Simulation summary

Compound  Space group  System  experimental value  Theory  Remark  Result
Ba3Ni2O6  I4/mmm  -  -  r²SCAN  the magnetic order is undecided  largest atomic moment 0.92 μB; magnetisation 0.00 T; size of the spin polarisation at Fermi level 0.00 %; lead of parallel spins over the best other order -3 meV per magnetic atom
Ca2P2S6  P2_1/c  -  -  HSE06  -  calculated least direct gap 4.26 eV
K2LiInF6  Fm-3m  -  -  AFQMC on cohesion (with the RPA's size correction)  -  cohesive energy by AFQMC 4.142 eV per atom; share of the cohesive energy that comes from correlation 29 %
K2Cu9CdV6O26  Pm  -  -  r²SCAN+U  the magnetic order is undecided  magnetic moment 0.02 μB per atom
C4H6O3N2  P212121  -  volume 9.56 Å³/atom (293 K, diffraction)  r²SCAN+D4  -  volume 9.0 Å³ per atom
CoIr5  Cmmm  -  -  r²SCAN  -  density 20.51 g/cm³; energy above competing phases 15 meV/atom; cohesive energy 6.71 eV/atom; states at Fermi level 0.80 per eV per atom
Zr5Sb4  P63/mcm  -  -  r²SCAN  -  density 7.82 g/cm³; energy above competing phases 49 meV/atom; cohesive energy 5.07 eV/atom; states at Fermi level 0.70 per eV per atom
Ge3Te4  R-3m  (10-14)-oriented surface  -  r²SCAN+rVV10  -  surface energy 0.38 J/m²